Na$_{2}$TeBr$_{4}$I$_{2}$ [C2/m] | r²SCAN | V/N 34.8 Å³/atom
Mo$_{2}$AlC [R$\bar{3}$m] | r2SCAN+SOC | V/N 13.4 Å³/atom
vacancy-ordered double perovskite cesium hexaiodohafnate | LDA | V/N 39.1 Å³/atom; vs expt.: volume = 43.46 Å³/atom (diffraction)
La$_{2}$PtNiZn$_{4}$ [Amm2] | PBEsol | V/N 18.7 Å³/atom
Ti$_{3}$Mo$_{3}$Si$_{4}$ [Amm2] | PET-OMAD-S (machine-learned potential) | V/N 14.3 Å³/atom
Rb3WS4 [I-43m] | MS-B86bl | V/N 35.4 Å³/atom
CsMg$_{4}$PAs$_{2}$ [P4/mmm], 3 GPa | PBEsol | V/N 23.5 Å³/atom
Cd$_{2}$SeS [P$\bar{4}$m2], 3:3 superlattice | PBEsol | V/N 26.4 Å³/atom